Computed values

Q: What does LDA give for orthorhombic Sn2In2Ag2Au3 (Imm2) (biaxially strained by -2.25% in the (100) plane)?
A: The computed E_gap is 0.00 eV.

Q: What does PBEsol give for rhombohedral ordered Cd0.5Hg0.5Se (R3m)?
A: The mass per unit volume is 6.830 g/cm³, the average nearest-neighbor distance is 2.646 Å, the a-axis length is 4.330 Å, the unit cell dimension c is 21.15 Å and the mean distance between the selenium site and the 4 closest atoms is 2.649 Å.

Task: estimate the PET-OMat-S (machine-learned potential) result for orthorhombic AlCuCo (Imma).
Answer: lowest optical phonon frequency at Γ (imaginary shown as negative) -76.19 1/cm

Q: What does LDA give for rhombohedral MoTi (R-3m)?
A: The density of states within about 0.2 eV of the Fermi energy is 1.276 states/eV per atom and the mean magnitude of the group velocity on the Fermi surface is 4.109 10⁵ m/s.

Task: estimate the PBE result for tetragonal Ta3Sr2BaO9 (P4/mmm) (lattice fixed to that of BaSr2Ru3O9).
Answer: average nearest-neighbor distance 2.155 Å and mean distance between the tantalum site and the 6 closest atoms 1.999 Å

Q: What does HSEsol give for tetragonal LiSbSe2 (I4_1/amd) ((100)-plane biaxial strain: +1.5%, cell clamped out of plane)?
A: The computed E_gap is 0.00 eV.

Task: estimate the r²SCAN result for CuCNTe (R3m) (remark: doubtful: it includes the strain energy of another functional's geometry).
Answer: formation enthalpy 0.32 eV/atom

Task: estimate the PBEsol result for trigonal ordered Cd0.8Hg0.2Se (P3m1) (biaxially strained by +2.4% in the (0001) plane).
Answer: computed E_gap 0.00 eV

Q: What does PBE give for Zn5STe4 (R3m)?
A: The directional harmonic mean hole mass ⟨1/m_h*⟩⁻¹ is 0.193 m0.

Task: estimate the PBEsol result for InGaScAlO6 (R3) (-1% uniaxial strain along [0001]).
Answer: a-axis length 5.181 Å, unit cell dimension c 13.61 Å, mass per unit volume 5.549 g/cm³, average nearest-neighbor distance 1.962 Å, shortest center-to-vertex distance in the Ga coordination polyhedron 1.964 Å and maximum first-shell bond length around gallium 2.107 Å

Q: What does PBE give for tetragonal Ag2LaLi (P4/mmm) (+0.8% [110] uniaxial strain)?
A: The V/N is 23.9 Å3/atom.

Task: estimate the HSE06@PBE result for a two-dimensional (2D) nanosheet of BiSb3S6 (remark: doubtful).
Answer: electron affinity (EA) 4.93 eV

Task: estimate the PBEsol result for hexagonal MoN (P6_3/mmc).
Answer: V/N 9.8 Å3/atom
As measured, MoN (P63mc) has a volume of 10.01 Å³/atom (diffraction).

Task: estimate the PBEsol result for tetragonal Pt2NCl (P-4m2).
Answer: C44 19.27 GPa, Poisson's ratio (Voigt–Reuss–Hill average) 0.409, polycrystalline longitudinal elastic wave velocity v_l 3.925 km s⁻¹, aggregate shear-wave velocity V_S 1.540 km s⁻¹ and Debye temperature derived from elastic moduli 210.7 K

Q: What does PET-OMat-S (machine-learned potential) give for tetragonal Al2PtTa (I4/mmm) (remark: without LO-TO splitting)?
A: The highest-frequency Γ mode without LO–TO splitting is 315 1/cm.

Task: estimate the MACE-MPA-0 (machine-learned potential) result for hexagonal AlTi6SiC4 (P-6m2).
Answer: V/N 12.4 Å3/atom

Q: What does LDA give for tetragonal InPS4 (I-4)?
A: The C33 is 39.65 GPa, the C44 is 22.33 GPa, the Poisson's ratio (Voigt–Reuss–Hill average) is 0.278, the polycrystalline longitudinal elastic wave velocity v_l is 3.723 km s⁻¹, the aggregate shear-wave velocity V_S is 2.065 km s⁻¹ and the Debye temperature derived from elastic moduli is 242.2 K.
As measured, InPS4 (I-4) has a C33 of 40.56 GPa (Brillouin scattering) and a C44 of 22.8 GPa (Brillouin scattering).

Q: What does PBE give for orthorhombic VZrH3 (Cmcm)?
A: The net spin moment is 0.12 Bohr magnetons per atom.

Task: estimate the r2SCAN+SOC result for tetragonal PbAgAs (P4_2/mmc) (at 6 GPa).
Answer: density of states within about 0.2 eV of the Fermi energy 0.250 states/eV per atom

Q: What does PBEsol give for AsGaN2 (P3m1) (on the lattice of InGaN2)?
A: The computed E_gap is 0.00 eV.

Task: estimate the PBEsol result for Mg2Zn3S4Se (R3m) (+4.5% biaxial strain in the (0001) plane, other dimensions held).
Answer: directional harmonic mean hole mass ⟨1/m_h*⟩⁻¹ 0.412 m0, total energy per atom referenced to zero strain 36.42 meV atom⁻¹ and average of the two in-plane principal stresses (tension taken as positive) 5.692 GPa

Q: What does PBE give for TaNb3Bi4 (Pmm2) (-2% uniaxial strain along [001])?
A: The maximum first-shell bond length around bismuth is 2.898 Å and the average Poisson strain is 0.602 %.

Task: estimate the PET-MAD-S 1.6 (machine-learned potential) result for PbSnSSe (R3m) (-2% biaxial strain in the (0001) plane).
Answer: total energy per atom referenced to zero strain 4.306 meV atom⁻¹ and average of the two in-plane principal stresses (tension taken as positive) -1.188 GPa

Task: estimate the SevenNet-0 (machine-learned potential) result for orthorhombic Mo5B6 (Cmmm).
Answer: formation enthalpy -0.56 eV/atom